DFT results

| crystal | space group | system | method | remark | result | lab value |
|---|---|---|---|---|---|---|
| Hf2Zr2TiC3N2 | Cm | - | DFT (r2SCAN) | - | K_0 251 GPa | - |
| AlInP2 | P-4m2 | - | DFT (r2SCAN) | - | magnetization M 0.00 Bohr magnetons per atom | - |
| Zn23CuO24 | C2/m | - | r²SCANh | - | D_calc 7.01 g/cm3; energy relative to competing phases 104 meV per atom | - |
| Hf4CN3 | Pm-3m | - | DFT (r2SCAN) | - | volume per atom 11.8 Å³/atom | - |
| Tl2Au7Cu23 | I4/mmm | - | DFT (r2SCAN) | - | magnetization M 0.00 Bohr magnetons per atom | - |
| Si4O7Te | Cmc21 | - | DFT (r2SCAN) | - | computed band gap 4.01 eV | - |
| Be2BPN4 | Pmn21 | - | r²SCAN+rVV10 | - | magnetization M 0.00 Bohr magnetons per atom | - |
| ZnMg3O4 | Cmmm | - | DFT (r2SCAN) | - | shear modulus 118 GPa; Young's modulus E 288 GPa | - |
| Zn12Ir3Ru | P-6m2 | (11-20) surface plane | DFT (r2SCAN) | - | surface formation energy 1.24 J/m² | - |
| Ca7Cu8NiO16 | Fmm2 | - | r²SCAN+U | - | D_calc 4.90 g/cm3; energy relative to competing phases 53 meV per atom | - |
| LiZn6Al17Te32 | P-4 | - | hybrid DFT (HSE06) | - | formation energy -0.62 eV atom⁻¹ | - |
| Pd2CeBa | Pmmn | - | DFT (r2SCAN) | - | surface energy weighted by Wulff facet area fractions 0.43 J/m²; dominant facet family's share of the equilibrium crystal shape (ECS) area 54 %; flatness of the Wulff construction 2.54; equilibrium crystal shape (ECS) elongation 1.08; degree of sphericity of the equilibrium crystal habit 0.76; energy of formation for a particle 5 nanometres in size -0.544 eV atom⁻¹ | - |
| HfTiO4 | P2/c | (11-1) surface | DFT (r2SCAN) | - | ΔE_ads(NH3) at a metal/metalloid cation site -1.53 eV | - |
| AlOsCo6 | P-6m2 | - | DFT (r2SCAN) | the magnetic order is undecided | magnetization M 1.04 Bohr magnetons per atom | - |
| NaSc18S21 | P-62m | - | r²SCAN+rVV10 | - | magnetization M 0.00 Bohr magnetons per atom | - |
| La3Nb2N6 | I4/mmm | no spin | DFT (r2SCAN) | - | volume per atom 15.2 Å³/atom | La3Nb2N6 (I4/mmm): volume = 15.17 Å³/atom (155 K, diffraction) |
| PmB6 | Pm-3m | - | DFT (r2SCAN) | - | shear modulus 115 GPa; Young's modulus E 285 GPa | - |
| Zr2CN | P4/nmm | - | DFT (r2SCAN) | - | volume per atom 12.6 Å³/atom | - |
| TiMnMg2N4 | P2/m | (1 1 1) surface plane | DFT (PBEsol) | - | surface formation energy 1.21 J/m² | - |
| Zr4ScN | C2/c | - | DFT (r2SCAN) | - | formation energy -0.66 eV atom⁻¹ | - |
| Mn5O8 | P4332 | - | r²SCAN+U | - | formation energy -1.93 eV atom⁻¹ | - |
| CuLaTeSe | P21/c | - | r²SCAN+rVV10 | - | K_0 62 GPa | - |
| SnAu2SrSe4 | C2221 | - | DFT (r2SCAN) | - | formation energy -0.78 eV atom⁻¹ | - |
| Zr5Sc3Li2N9 | Pm | - | DFT (r2SCAN) | - | D_calc 5.63 g/cm3; energy relative to competing phases 27 meV per atom; cohesive energy per atom 6.42 eV atom⁻¹; electronic density of states at the Fermi level N(E_F) 0.17 per eV per atom | - |
| CaScIr | P4/nmm | - | DFT (r2SCAN) | - | D_calc 6.59 g/cm3; energy relative to competing phases 59 meV per atom; cohesive energy per atom 5.10 eV atom⁻¹; electronic density of states at the Fermi level N(E_F) 0.33 per eV per atom | - |
| TiTl4O4 | P42/n | - | r²SCAN+rVV10 | - | D_calc 8.15 g/cm3; cohesive energy per atom 4.41 eV atom⁻¹ | - |
| Ti9Hf3K4N16 | Pm | (0 0 1) surface plane | DFT (r2SCAN) | - | surface formation energy 0.43 J/m² | - |
| PdTeS | P3m1 | (0001) surface | RPBE | - | E_ads(O) from RPBE 1.45 eV; RPBE E_ad(OH) 0.96 eV; RPBE adsorption energy of O relative to that of OH 0.49 eV | - |
| Bi2O3 | P-421c | - | hybrid DFT (HSE06) | - | computed band gap 2.66 eV | band gap = 2.58 eV (β, tetragonal) |
| Sc3Ag4LuS8 | R3m | - | DFT (r2SCAN) | - | volume per atom 21.3 Å³/atom | - |
| Nb2Ca2O7 | Fd-3m | - | hybrid DFT (HSE06) | - | computed minimum direct energy gap 2.93 eV; bandgap calculated with spin–orbit coupling (SOC) 2.92 eV | Nb2Ca2O7 (phase not stated): band gap = 4.3 eV (powder) |
| Nb2Sr7O12 | R-3 | (01-12) surface plane | DFT (r2SCAN) | - | surface formation energy 1.05 J/m² | - |